First-principles data

Crystal; Symmetry; Case; measured; Theory; Remark; Result
ZrHfN₂I₂; R3m; -; -; optB88-vdW; -; electron effective mass 0.93 m_e
lithium yttrium aluminum silicide (LiYAlSi₂); Imm2; (100) facet, film 6.0 angstroms in thickness; -; PBE; -; near-Fermi-level density of states (DOS, window half-width ≈ 0.2 eV) 0.537 states/eV per atom
rock-salt PbTe; Fm-3m; (110) surface, 4.6 Å film; PbTe (Fm-3m): electron affinity 4.6 eV (photoemission); r2SCAN; -; conduction band minimum below the vacuum level 3.55 eV
lithium indium oxide (LiInO₂); I4₁/amd; (100) facet, film 10.8 angstroms in thickness; -; MACE-MPA-0 (machine-learned potential); -; surface energy per unit area 0.70 J/m^2
β-FeB; Pnma; (001) surface, 4.0 Å film; -; LDA; -; "near-Fermi-level density of states (DOS, window half-width ≈ 0.2 eV) 0.378 states/eV per atom; degree of spin polarisation around EF -48.55 %; max. atomic spin moment ms 2.514 μB"
GeSiN2O; Cm; (010) surface, 9.0 Å film; -; PBE; -; E_vac − E_VBM 6.57 eV
In₄Ag₂LiNaS₈; C2; -; -; PBEsol; -; formation energy referenced to the I4̄ phases of LiAgIn₂S₄ and NaAgIn₂S₄ 5.298 meV atom⁻¹
Nb-W compound NbW; Cmmm; (010) facet, film 6.8 angstroms in thickness; -; PBEsol; -; work function φ 4.77 eV
rubidium carbide (RbC₈); P6/mmm; (101̄0) facet, film 17.1 angstroms in thickness; -; LDA; -; work function φ 3.32 eV
hexagonal Na3Bi; P63/mmc; -; -; LDA; -; volume per atom 28.9 Å³/atom
lithium cobalt fluoride (LiCoF₄); P2₁/c; (010) facet, film 7.2 angstroms in thickness; -; r2SCAN; not the ground state; surface energy per unit area 0.64 J/m^2
ordered Sn₀.₅Si₀.₅O₂; P2; -; -; SevenNet-l3i5 (machine-learned potential); -; "Hill-averaged shear modulus GH 17.47 GPa; polycrystalline Young's modulus (Hill) 41.93 GPa"
GaCuSTe; R3m; -; -; PBEsol; -; "unit-cell parameter a 3.975 angstrom; lattice constant c 19.65 angstrom"
Y2InGaAl2N6; P1; neutral N vacancy (site 1 of 6), 36-atom cell; -; PBE; -; maximum host-atom displacement 0.422 angstrom
calcium palladium phosphide (CaPd₂P₂); I4/mmm; neutral Pd-site vacancy (VPd), 25-atom supercell; -; r2SCAN; -; near-Fermi-level density of states (DOS, window half-width ≈ 0.4 eV) 0.362 states/eV per atom
Ni-Fe compound NiFe; R3̄m; (112̄0) facet, film 4.9 angstroms in thickness; -; PBEsol; -; work function φ 4.39 eV
chalcopyrite ZnGeAs₂; -; (110) facet, film 7.9 angstroms in thickness; bulk ZnGeAs2 (I-42d): band gap 1.15 eV; PBE0@PBE; -; calculated minimum direct band gap 2.212 eV
gamma-CuBr; -; -; a = 5.691 Å (zincblende); r2SCAN; -; unit-cell parameter a 5.657 angstrom
AlGa₂N₂As; P3m1; Mg substitutional on Al (MgAl), on 1 of 4 sublattice sites; -; PBEsol; -; near-Fermi-level density of states (DOS, window half-width ≈ 0.4 eV) 0.098 states/eV per atom
SbNbTe₄; P2/m; Sn substitutional on Nb (SnNb), on 1 of 4 sublattice sites; -; PBE; doubtful: it includes the strain energy of another functional's geometry; substitution energy 0.55 eV
LaKC₂O₆; Cm; (010) facet, film 7.8 angstroms in thickness; -; PBEsol; -; E_vac − E_VBM 6.37 eV
chalcopyrite GaAgS₂; -; (110) facet, film 8.2 angstroms in thickness; -; HSE06@PBE; -; E_vac − E_VBM 6.80 eV
orthorhombic TaNaO₃; Pnma; (001) facet, film 8.2 angstroms in thickness; -; PBEsol; -; conduction band minimum below the vacuum level 3.90 eV
Sn₂Si₄C₃Ge₃; Pmm2; neutral Si-site vacancy (VSi) (next to 4 C), vs. pure elements, 24 atoms/cell; -; PET-OMat-S (machine-learned potential); doubtful: the cell, or its vacuum, may be too small for this result; formation enthalpy 3.46 eV